When the (110) surface of rock-salt RbH [Fm-3m] (10.5 Å film) is calculated with PBE+D3(BJ), the calculated band-gap energy is 2.20 eV. Experimentally, bulk RbH (Fm-3m) has an optical gap of 4.91 eV (at an unstated temperature, by optical transmission).

When the (100) surface of GaAl4Sb5 [Imm2] (6.5 Å film) is calculated with DFT (r2SCAN), the average distance from each atom to its closest neighbor is 2.657 Å, the z_max − z_min of the slab's atomic positions is 4.865 Å and the shortest interatomic contact is 2.636 Å.

We ran DFT-PBEsol on rhombohedral Cd₂GeSiO₆ [R3] and found that its mean electronic dielectric constant ε∞ is 4.419, its n∞ (orientational average) is 2.102 and its ne − no is 0.061.

We ran DFT-PBEsol on a neutral Nb antisite on the Ta site (Nb_Ta) in orthorhombic ordered Ta₀.₅Nb₀.₅P [Imm2] (32-atom host supercell, chemical potentials taken from the elemental phases) and found that its ΔEf is -0.14 eV.

We ran DFT-PBE on a neutral Al monovacancy (V_Al) in tetragonal ordered AlP₀.₅As₀.₅ [P4̄m2] (32-atom simulation cell) and found that its mean outward relaxation of the nearest neighbours around the defect is -0.075 Å and its maximum host-atom displacement Δr_max is 0.195 Å.

When the (11-20) surface of α-Ta2C [P-3m1] (7.7 Å film) is calculated with MACE-MPA-0 (machine-learned potential), the specific surface energy is 3.07 J/m².

We ran PET-OMAD-S (machine-learned potential) on hexagonal W₃AlC₂ [P6₃/mmc] and found that its Voigt–Reuss–Hill shear modulus is 87.38 GPa, its Young's modulus (Voigt–Reuss–Hill average) is 233.3 GPa, its elastic tensor component C11 is 313.9 GPa, its elastic tensor component C12 is 161.2 GPa, its elastic tensor component C13 is 209.2 GPa and its elastic tensor component C33 is 360.7 GPa.

We ran DFT (r2SCAN) on C on the N site (C_N) in β-gallium nitride (substituted fraction x = 1/16) (remark: doubtful) and found that its total magnetization of the cell is 0.343 μ_B and its maximum site-projected spin moment is 0.066 μ_B.